* orthorhombic MnFeNiO<sub>4</sub> (Imma): r2SCAN meta-GGA DOS near E<sub>F</sub> (about ±0.4 eV) 0.256 states/eV per atom, spin polarisation near the Fermi level 99.99 %, largest atomic spin magnetic moment 3.788 μ_B
* orthorhombic MnFe<sub>2</sub>PdNi<sub>8</sub> (Pmmm): DFT (PBE) magnetic moment per atom 1.2 μ_B/atom
* rhombohedral Mg<sub>2</sub>Zn<sub>3</sub>S<sub>4</sub>Se (R3m), in the Cd<sub>2</sub>Zn<sub>3</sub>S<sub>4</sub>Se lattice: r2SCAN meta-GGA static dielectric constant κ 8
* rhombohedral AlGaS<sub>3</sub> (R3c): PET-OMat-S (machine-learned potential) V/N 18 Å3/atom
* monoclinic Na<sub>2</sub>MnO<sub>2</sub> (C2/c): r2SCAN meta-GGA largest atomic spin magnetic moment 4.370 μ_B
* monoclinic Pb<sub>3</sub>Zr<sub>2</sub>TiO<sub>9</sub> (Pm), (001) biaxial strain, ε = +2%: optB86b-vdW calculated electronic band gap 2.4 eV
* orthorhombic CoAuRuAl (Pmmm), 9 GPa: MACE-MPA-0 (machine-learned potential) V/N 13 Å3/atom
* trigonal lanthanum scandium oxide (P3m1): B3LYP calculated smallest direct gap 5.743 eV; vs experimental value: LaScO3 (Pnma): band gap = 6.0 eV (onset of optical conductivity)